Computed values

Task: estimate the MACE-MPA-0 (machine-learned potential) result for ScInBiO2 (space group I4mm) (+2.4% biaxial strain in the (001) plane, other dimensions held) (remark: without LO-TO splitting).
Answer: highest optical phonon frequency at Γ 494 1/cm

Q: What does DFT-r2SCAN give for TaVIr2O8 (space group Immm) (-1% biaxial strain in the (001) plane) (remark: without LO-TO splitting)?
A: The highest optical phonon frequency at Γ is 852 1/cm.

Q: What does DFT-PBEsol give for SnSi5C4Ge2 (space group P3m1) (remark: without LO-TO splitting)?
A: The highest optical phonon frequency at Γ is 802 1/cm.

Task: estimate the PET-OMat-S (machine-learned potential) result for Sc2Ni4BCSi2 (space group Amm2, #38) (remark: without LO-TO splitting).
Answer: highest optical phonon frequency at Γ 599 1/cm

Q: What does DFT-PBEsol give for TaMoIr10 (space group C2/m, #12) (remark: without LO-TO splitting)?
A: The highest optical phonon frequency at Γ is 221 1/cm.

Task: estimate the GFN1-xTB (tight binding) result for gallium arsenide (space group P42/mnm, #136) (remark: without LO-TO splitting).
Answer: highest optical phonon frequency at Γ 228 1/cm
Measurements on GaAs (F-43m) find a highest zone-centre phonon of 269.1 cm⁻¹ (polycrystal, 295 K, micro-Raman).

Task: estimate the MACE-MPA-0 (machine-learned potential) result for MoCr7 (space group I4/mmm, #139) ((001)-plane biaxial strain: -1%) (remark: without LO-TO splitting).
Answer: highest optical phonon frequency at Γ 326 1/cm

Q: What does HISS give for D019 Fe3Ga (space group P63/mmc, #194) (remark: doubtful; without LO-TO splitting)?
A: The highest optical phonon frequency at Γ is 287 1/cm.